When Ti2O3 in Immm is calculated with r2SCAN+U+rVV10, the total magnetic moment per atom is 0.00 Bohr magnetons per atom.

We ran r2SCAN on orthorhombic Cr2IrB2 in Pnnm and found that its cell volume per atom is 10.2 A^3/atom.

When hexagonal U2PN in P63/mmc is calculated with r2SCAN+rVV10, the calculated VBM–CBM gap is 0.00 eV.

We ran r2SCAN on monoclinic CrMo3N4 in Pm and found that its maximum on-site magnetic moment is 1.78 Bohr magnetons, its saturation magnetisation μ_0M_s is 0.00 T, its magnitude of the spin polarisation P at the Fermi energy is 0.0 % and its energy gain of the FM state over the most stable alternative spin configuration is -65.9 meV per magnetic atom.

When CaTa2O4 in Pmc21 is calculated with r2SCAN, the crystal density is 8.82 g cm⁻³, the energy above the convex hull of competing phases is 63 meV per atom and the cohesion energy is 7.07 eV/atom.

We ran r2SCAN on orthorhombic NbPSe in Immm and found that its cell volume per atom is 17.6 A^3/atom. As measured, it has a volume of 17.15 Å³/atom (diffraction).

We ran r2SCAN+rVV10 on monoclinic Al2Te5 in C2/m and found that its total magnetic moment per atom is 0.00 Bohr magnetons per atom.

When CaV2O5 in Cmcm is calculated with r2SCAN+U+rVV10, the calculated VBM–CBM gap is 1.91 eV.

We ran r2SCANh on monoclinic NaBiO2 in C2/c and found that its calculated smallest direct gap is 2.14 eV, its calculated E_gap with SO coupling is 2.15 eV, its crystal density is 7.08 g cm⁻³ and its energy above the convex hull of competing phases is -14 meV per atom.

We ran r2SCAN on hexagonal HfBe3B2 in P6/mmm and found that its total magnetic moment per atom is 0.00 Bohr magnetons per atom.

We ran r2SCAN+U on rhombohedral MgMnF6 in R-3 and found that its cell volume per atom is 11.7 A^3/atom.

We ran r2SCAN+rVV10 on EuCdBr4 in P2/m (remark: the magnetic order is undecided) and found that its total magnetic moment per atom is 1.17 Bohr magnetons per atom.

When Li3CrO4 in Pmn21 (bands: r2scan) is calculated with constrained RPA (on r2SCAN's bands without spin), the Hubbard parameter U of the frontier d bands in the constrained random-phase approximation is 4.7 eV, the constrained-RPA Hund's rule coupling in the frontier d manifold is 0.42 eV, the U_cRPA/W for the frontier d states is 15.47 and the ion-to-ion electron-transfer cost over the orbitals' spread due to hopping is 12.27.

We ran PBE on spinel MgRh2O4 in Fd-3m and found that its total magnetic moment per atom is 0.00 Bohr magnetons per atom.

When tetragonal CsMgP in P4/nmm is calculated with DD-RSH-CAM with spin-orbit coupling, the calculated VBM–CBM gap is 2.31 eV.

When hexagonal Li2Ca in P6/mmm is calculated with PBE, the cell volume per atom is 28.9 A^3/atom. Experiment gives Li2Ca (Fd-3m) a volume of 28.94 Å³/atom (diffraction).